Q: What does MACE-MPA-0+D3(BJ) (machine-learned potential) give for Cs3ClBr2 (P-3m1) (remark: without LO-TO splitting)?
A: The highest-frequency Γ mode without LO–TO splitting is 130 cm⁻¹.

Task: estimate the PBEsol result for CsIBr2 (P63/mmc) (remark: without LO-TO splitting).
Answer: highest-frequency Γ mode without LO–TO splitting 207 cm⁻¹

Q: What does rVV10 give for C12H4F4At2O2 (P-1) (remark: without LO-TO splitting)?
A: The highest-frequency Γ mode without LO–TO splitting is 3132 cm⁻¹.

Q: What does PET-MAD-S 1.6 (machine-learned potential) give for HfSi5C3Ge3 (P3m1) (remark: without LO-TO splitting)?
A: The highest-frequency Γ mode without LO–TO splitting is 825 cm⁻¹.

Q: What does SevenNet-l3i5 (machine-learned potential) give for Cu3Ag (Pmm2) (remark: without LO-TO splitting)?
A: The highest-frequency Γ mode without LO–TO splitting is 225 cm⁻¹.

Task: estimate the r2SCAN result for Cd2SbCl (R3m) (remark: without LO-TO splitting).
Answer: highest-frequency Γ mode without LO–TO splitting 177 cm⁻¹

Q: What does MACE-MPA-0 (machine-learned potential) give for CrCo3 (Pmmm) (remark: without LO-TO splitting)?
A: The highest-frequency Γ mode without LO–TO splitting is 213 cm⁻¹.

Task: estimate the MACE-MPA-0 (machine-learned potential) result for SrMgAl4 (F-43m) (remark: without LO-TO splitting).
Answer: highest-frequency Γ mode without LO–TO splitting 278 cm⁻¹

Q: What does PBEsol give for Zr2FeNi9 (P4/mmm) (remark: without LO-TO splitting)?
A: The highest-frequency Γ mode without LO–TO splitting is 275 cm⁻¹.

Q: What does PET-OMat-S (machine-learned potential) give for Ag2PdAuSn2 (P4/nmm) (remark: without LO-TO splitting)?
A: The highest-frequency Γ mode without LO–TO splitting is 162 cm⁻¹.

Experiment gives unstrained MoP (P-6m2) a highest zone-centre phonon of 409 cm⁻¹ (single crystal, Raman at room temperature).
Q: What does PET-OMat-S (machine-learned potential) give for MoP (P63/mmc) (-2% biaxial strain in the (0001) plane) (remark: without LO-TO splitting)?
A: The highest-frequency Γ mode without LO–TO splitting is 469 cm⁻¹.

Task: estimate the SevenNet-l3i5 (machine-learned potential) result for In7PN4Sb2 (R3m) (remark: without LO-TO splitting).
Answer: highest-frequency Γ mode without LO–TO splitting 481 cm⁻¹

Task: estimate the PBEsol result for Ti3Ag2Al (P4/mmm) (remark: without LO-TO splitting).
Answer: highest-frequency Γ mode without LO–TO splitting 326 cm⁻¹

Task: estimate the PET-MAD-S 1.6 (machine-learned potential) result for ScMoN2 (Pmm2) (remark: without LO-TO splitting).
Answer: highest-frequency Γ mode without LO–TO splitting 569 cm⁻¹

Q: What does LDA give for W3Te4 (P63/m) (remark: without LO-TO splitting)?
A: The highest-frequency Γ mode without LO–TO splitting is 209 cm⁻¹.

Task: estimate the MACE-MPA-0 (machine-learned potential) result for Ag5Cu2 (I4/mmm) (remark: without LO-TO splitting).
Answer: highest-frequency Γ mode without LO–TO splitting 189 cm⁻¹